DFT results

We ran PBE on GePb₇C₇Sn [P3m1] and found that its atomic volume is 20 Å3/atom.
When a sheet of MnI2 is calculated with PBE, the ionization energy is 5.5 eV.
We ran PBE+D3(BJ) on W₃MoS₄Te₄ [Pm] and found that its atomic volume is 21 Å3/atom.
We ran PBEsol on Ag₅PS₄I₂ [Amm2] (remark: without LO-TO splitting) and found that its top zone-centre optical mode is 497 cm^-1.
When HfSSe [P3m1] ((0001) in-plane biaxial strain of +1.5%) is calculated with r²SCAN, the calculated minimum vertical band gap is 1.858 eV.
We ran PBE+D3(BJ) on titanium vanadium sulfide (TiVS₄) [P-3m1] and found that its magnetic moment per atom is 0.1 Bohr magnetons per atom.
We ran PBEsol on gallium aluminum phosphide (GaAl₂P₃) [I-4m2] ((100) in-plane biaxial strain of -1%) and found that its electron band mass is 0.33 m_e.
We ran r²SCAN on zirconium titanium hafnium silicide (Zr₂Ti₂Hf₃Si₅) [C2] and found that its density is 7.492 g/cm3, its nearest-neighbor distance averaged over all atoms is 2.723 Å, its lattice parameter a is 9.537 Å, its b lattice parameter is 8.527 Å, its lattice constant c is 5.201 Å and its conventional unit-cell parameter β is 90.82 deg.
When tungsten molybdenum oxide (W₃MoO₁₂) [P4] ((001) in-plane biaxial strain of -1.5%) is calculated with PET-OMAD-S (machine-learned potential), the atomic volume is 13 Å3/atom.
We ran PBE on Fe₂PI [R-3m] and found that its density is 6.398 g/cm3, its nearest-neighbor distance averaged over all atoms is 2.468 Å, its lattice parameter a is 3.689 Å, its lattice constant c is 17.81 Å and its average Fe-site bond length (3 nearest neighbors) is 2.284 Å.
We ran PBE on Zn₅SSe₂Te₂ [R3m] (-1.2% uniaxial deformation along [11-20]) (remark: doubtful: the differences between the cells may be largely numerical noise or rounding) and found that its electron band mass is 0.09 m_e.
Measurements on Ag (Fm-3m) find a volume of 17.05 Å³/atom (293 K, diffraction). When Ag [Fm-3m] is calculated with LDA, the atomic volume is 16 Å3/atom.
In experiments on unstrained SrTiO3 (I4/mcm), a = 5.511, c = 7.796 Å (diffraction). In experiments on unstrained SrTiO3 (Pm-3m), the density is 5.13 g/cm³ (synthetic). When tetragonal SrTiO₃ ((001) in-plane biaxial strain of +0.75%) is calculated with PBEsol, the lattice parameter a is 5.537 Å, the lattice constant c is 7.776 Å, the density is 5.112 g/cm3, the nearest-neighbor distance averaged over all atoms is 2.095 Å, the shortest O–X distance (X in the first shell) is 1.944 Å and the distance from O to its farthest first-shell neighbor is 1.963 Å.
We ran PBE on a free-standing 2D crystal of In₅GaTe₂Se₄ (remark: doubtful) and found that its ionization energy is 5.5 eV.
When indium aluminum phosphide (In₃AlP₄) [P-43m] (under biaxial strain of +2.4% in the (001) plane, other dimensions fixed) is calculated with WC, the electron band mass is 0.08 m_e.
We ran PBE on intermetallic NbRu₂Al [P4/mmm] and found that its DOS within ~0.2 eV of EF is 0.303 states/eV per atom and its mean Fermi speed is 4.540 10⁵ m/s.
We ran PBEsol on intermetallic Ti₂Ta₂Co₅Ni [P4mm] and found that its lattice parameter a is 3.009 Å, its lattice constant c is 13.99 Å, its density is 10.63 g/cm3, its nearest-neighbor distance averaged over all atoms is 2.523 Å, its shortest Ni–X distance (X in the first shell) is 2.461 Å and its distance from Ni to its farthest first-shell neighbor is 2.541 Å.
When Mg5STe4 [R3m] is calculated with LDA, the mh* (harmonic average over directions) is 0.477 m_e.
We ran revPBE+D3(BJ) on SnCSi₂Te₈ [P3m1] and found that its DOS within ~0.4 eV of EF is 0.732 states/eV per atom.
We ran PBEsol on yttrium tantalum oxide (Y₃TaO₇) [Cmcm] and found that its calculated minimum vertical band gap is 3.514 eV.
When ScPb2TaO6 [Amm2] (+1.2% biaxial strain in the (010) plane) is calculated with r²SCAN, the calculated minimum vertical band gap is 3.410 eV.
We ran PBEsol on lithium arsenide (Li₃As) [P6₃/mmc] and found that its bulk modulus B is 37 GPa.
We ran rev-vdW-DF2 on platinum palladium silicide (PtPdSi₂) [Pmc2₁] (uniaxially strained by +2% along [001], zero transverse strain) and found that its DOS within ~0.2 eV of EF is 0.253 states/eV per atom, its strain-induced change in total energy is 4.675 meV per atom and its uniaxial stress σ (positive in tension) is 4.736 GPa.
When strontium lead titanium oxide (SrPbTi₂O₆) [Pmm2] (at the lattice parameters of SrPbZr₂O₆) is calculated with PBE, the nearest-neighbor distance averaged over all atoms is 2.051 Å and the average Ti-site bond length (6 nearest neighbors) is 2.114 Å.
In the lab, Sb2Te3 (R-3m) shows a volume of 31.97 Å³/atom (302 K, diffraction). When beta-Sb₂Te₃ [C2/m] is calculated with SevenNet-0+D3(BJ) (machine-learned potential), the atomic volume is 31 Å3/atom.
When copper tin zinc oxide (CuSn₂ZnO₄) [P4mm] (at 2 GPa) is calculated with r2SCAN+rVV10, the dilatation ΔV/V is -3.909 %.
In experiments on AgBr (Fm-3m) at ambient pressure, a = 5.775 Å and the density is 6.477 g/cm³. When rock-salt AgBr (at 6 GPa) is calculated with r²SCAN, the lattice parameter a is 5.592 Å, the density is 7.131 g/cm3, the nearest-neighbor distance averaged over all atoms is 2.796 Å, the shortest Br–X distance (X in the first shell) is 2.796 Å, the distance from Br to its farthest first-shell neighbor is 2.796 Å and the dilatation ΔV/V is -9.564 %.
When a sheet of CdPSe3 (+1% biaxial strain in its plane) is calculated with PBEsol, the conduction band minimum below the vacuum level is 4.3 eV.
When thulium nickel phosphide (TmNi₈P₅) [Pmmn] is calculated with PBE, the atomic volume is 12 Å3/atom.
We ran PBE0@PBE on a free-standing 2D crystal of hafnium zirconium selenide (Hf₃ZrSe₈) (under an in-plane biaxial strain of +2.25%) and found that its calculated minimum vertical band gap is 2.371 eV.
We ran PBEsol on ZrTiO4 [Cmmm] and found that its mh* (harmonic average over directions) is 1.983 m_e.
We ran PBEsol on orthorhombic ZnSb [Pbca] (+2% uniaxial strain along [100], other dimensions held) and found that its lowest zone-center optical phonon frequency (negative if imaginary) is 33.94 cm^-1.